First-principles data

We ran PET-MAD-S 1.6 (machine-learned potential) on Hg6S5Se in P3m1 and found that its frequency of the lowest Γ-point optical mode (negative values denote imaginary frequencies) is 14.57 1/cm.

We ran PBE+U on SnIn4Eu2Sr in Cmcm and found that its atomic volume is 31.2 A^3/atom.

When rock-salt TiC in Fm-3m is calculated with revPBE, the atomic volume is 10.3 A^3/atom. When it is measured, the volume is 10.13 Å³/atom (diffraction).

When α-germanium(II) telluride (biaxially strained by +0.8% in the (0001) plane) is calculated with PBE (remark: without LO-TO splitting), the highest-frequency Γ mode without LO–TO splitting is 133 1/cm. Measurements on unstrained GeTe (rhombohedral, R3m) find a highest zone-centre phonon of 123 cm⁻¹ (A1 mode, Raman).

When ZrSe2 (zirconium(IV) selenide) in P4_2/nmc is calculated with HSE06, the calculated minimum vertical band gap is 1.259 eV. Experimentally, ZrSe2 (P-3m1) has a smallest direct gap of 1.61 eV.

We ran HSE06@PBE on CdSe2O5 in C2/c and found that its calculated band gap is 4.55 eV.

We ran PBE on Be3HgS4 in P3m1 and found that its mass density is 4.333 g/cm³, its average nearest-neighbor distance is 2.150 Å, its lattice parameter a is 3.584 Å, its unit cell dimension c is 12.26 Å and its mean distance between the beryllium site and the 4 closest atoms is 2.157 Å.

We ran r2SCAN on ferroelectric lithium metatantalate and found that its atomic volume is 10.5 A^3/atom. As measured, LiTaO3 (R3c) has a volume of 10.56 Å³/atom (diffraction).